Computed values

Calculations on Fe₂SrO₄ (Imma) with HSE yield a calculated direct band gap of 2.567 eV, a G_VRH of 62.43 GPa, a polycrystalline Young's modulus (Hill) of 163.8 GPa, a maximum site-projected spin moment of 4.056 μB, a Poisson's ratio ν_H in the Hill approximation of 0.312 and a longitudinal wave speed c_L in a polycrystal of 6.817 km s⁻¹. Calculations on MoNb₂TaS₈ (Pmm2) with rev-vdW-DF2 yield a formation energy from the elements of -1.16 eV/atom. With SCAN, we obtain for Ti3Co3Ge2Si (P-62m) a magnetic moment of 0.15 μB per atom. With PET-OMAD-S (machine-learned potential), we obtain for Mo₃HfN₄ (C2/m) (uniaxially strained by -3% along [001]) a V/N of 10.1 Å³ per atom. With r²SCAN, we obtain for Zn₃Be₂S₃Te₂ (R3m) ([0001]–[11̄00] shear strain: +1.8%) a directional harmonic mean hole mass ⟨1/m_h*⟩⁻¹ of 0.320 m0, an E_strained − E_unstrained of 0.616 meV/atom and a shear stress of 0.525 GPa. Calculations on TiPt₄SSe₉ (P3m1) with GGA-PBEsol (remark: doubtful: it includes the strain energy of another functional's geometry) yield a formation energy from the elements of -0.53 eV/atom. Calculations on TiZr₂HfN₄ (Fmmm) with GGA-PBEsol yield a V/N of 11.1 Å³ per atom. Calculations on rock-salt zinc oxide (Fm3̄m) (uniaxially strained by -1.5% along [111]) with r²SCAN yield a V/N of 9.7 Å³ per atom. Experiment gives unstrained ZnO (P63mc) a volume of 11.90 Å³/atom (293 K, diffraction).